Simulation summary

According to PET-MAD-S 1.6 (machine-learned potential), tetragonal CaCsHF2 (P4/mmm) has an atomic volume of 18.7 Å^3/atom.

At the DFT (r2SCAN) level, tetragonal PbCs2Cl2Br2 (I4/mmm) shows an atomic volume of 41.4 Å^3/atom.

At the PET-OMat-S (machine-learned potential) level, rhombohedral GaIrCaBa (R3m) shows an atomic volume of 33.0 Å^3/atom.

At the DFT (PBEsol) level, orthorhombic Ni2Pt2WMoMn2 (Fmmm) (remark: doubtful) shows an atomic volume of 12.9 Å^3/atom.

At the DFT (PBEsol) level, orthorhombic Y4Ba4SbAs3 (Amm2) shows an atomic volume of 30.9 Å^3/atom.

At the DFT (PBEsol) level, monoclinic Y5LaSb3As3 (Cm) shows an atomic volume of 26.9 Å^3/atom.

At the PET-OMAD-S (machine-learned potential) level, SrCaAuZn (Amm2) shows an atomic volume of 27.1 Å^3/atom.

At the MS2 level, β-Sn3N4 shows an atomic volume of 16.6 Å^3/atom.

At the PET-OMAD-S (machine-learned potential) level, monoclinic Nb2MgC (Cm) shows an atomic volume of 15.6 Å^3/atom.

According to DFT (PBEsol), monoclinic SnMg4TeSe4 (Cm) has an atomic volume of 28.6 Å^3/atom.

According to r²SCAN+D3(BJ), triclinic PtTeSeS3 (P1) has an atomic volume of 22.8 Å^3/atom.

According to DFT (r2SCAN), monoclinic SnGa3Al2Ag2Ba2 (C2) has an atomic volume of 24.0 Å^3/atom.

According to DFT (r2SCAN), monoclinic Ga2Cu4LaCa2 (C2/m) has an atomic volume of 20.1 Å^3/atom.

At the DFT (PBEsol) level, trigonal Zr4Ti3HfO4 (P3m1) shows an atomic volume of 14.2 Å^3/atom.

At the hybrid DFT (HSE06) level, monoclinic TiHf2Mg3N6 (C2/m) shows an atomic volume of 10.7 Å^3/atom.

At the DFT (PBEsol) level, ZrFeH (Pmma) shows an atomic volume of 11.1 Å^3/atom.

According to DFT (PBEsol), monoclinic Nb3Hf2C2N3 (C2/m) has an atomic volume of 11.2 Å^3/atom.

At the DFT (PBEsol) level, monoclinic AlAgSeSO8 (Cm) shows an atomic volume of 12.8 Å^3/atom.

At the DFT (r2SCAN) level, WMoSiGe3 (Amm2) shows an atomic volume of 14.6 Å^3/atom.

According to PET-MAD-S 1.6 (machine-learned potential), rhombohedral Sc4S (R-3m) has an atomic volume of 22.8 Å^3/atom.

According to DFT (PBEsol), monoclinic ZrHfY4C6 (C2/m) has an atomic volume of 14.6 Å^3/atom.

According to PBEsol+U, Na2CuAs (Cmcm) has an atomic volume of 20.6 Å^3/atom.

At the DFT (PBEsol) level, tetragonal Pt4Rh4Ti3ScMg4 (P-42m) shows an atomic volume of 15.1 Å^3/atom.

At the DFT (PBEsol) level, Rh5In6 (Immm) shows an atomic volume of 17.3 Å^3/atom.

According to DFT (r2SCAN), rhombohedral HgK2Cs2Sb2 (R-3m) has an atomic volume of 50.5 Å^3/atom.

According to MACE-MPA-0 (machine-learned potential), monoclinic Co8Fe3Cr (Cm) has an atomic volume of 11.1 Å^3/atom.

At the DFT (PBEsol) level, monoclinic IrTaO4 (C2/m) shows an atomic volume of 13.1 Å^3/atom.

According to HSE06+D3, monoclinic TiHf3S2Se6 (C2) has an atomic volume of 24.1 Å^3/atom.

According to PET-OMAD-S (machine-learned potential), hexagonal GaPtSr (P-6m2) has an atomic volume of 23.6 Å^3/atom.

At the DFT (r2SCAN) level, Fe2PdMn3Ni9 (Imm2) shows an atomic volume of 11.7 Å^3/atom.

At the DFT (PBEsol) level, pyrite-type IrS2 shows an atomic volume of 15.2 Å^3/atom. Measurements on IrS2 (Pnma) find a volume of 16.54 Å³/atom (diffraction).

According to DFT (r2SCAN), cubic Tl2PdBr6 (Fm-3m) has an atomic volume of 30.3 Å^3/atom.